{"formula": "NaCuSe", "sg": "P4/nmm", "case": "uniaxial [110] strain of -1%", "xc": "PBEsol", "mean atomic volume [Å^3/atom]": 18.4, "expt.": "unstrained NaCuSe (P4/nmm): volume 19.11 Å³/atom (diffraction)"}
{"formula": "WMo3S8", "sg": "Imm2", "case": "+1% (010) biaxial strain", "xc": "GFN1-xTB (tight binding)", "remark": "doubtful: it relaxed to a cell whose proportions differ from the given one's by over 8%", "mean atomic volume [Å^3/atom]": 17.9}
{"formula": "SnC2O6", "sg": "C222", "xc": "PBE", "mean atomic volume [Å^3/atom]": 12.3}
{"formula": "orthorhombic LiMnO2", "case": "+1% (010) biaxial strain", "xc": "r²SCAN", "mean atomic volume [Å^3/atom]": 9.2, "expt.": "unstrained LiMnO2 (Pmmn): volume 9.23 Å³/atom (diffraction)"}
{"formula": "Ga3AlSb4", "sg": "Cc", "xc": "PBE+D3(BJ)", "mean atomic volume [Å^3/atom]": 29.4}
{"formula": "In8PAs6Sb", "sg": "Pmm2", "xc": "PBEsol", "mean atomic volume [Å^3/atom]": 28.6}
{"formula": "Li4Cu2GeSb", "sg": "P-4m2", "case": "+2.4% (100) biaxial strain", "xc": "PBE", "mean atomic volume [Å^3/atom]": 15.1}
{"formula": "GaAlBi2", "sg": "P3m1", "xc": "PBE", "mean atomic volume [Å^3/atom]": 33.3}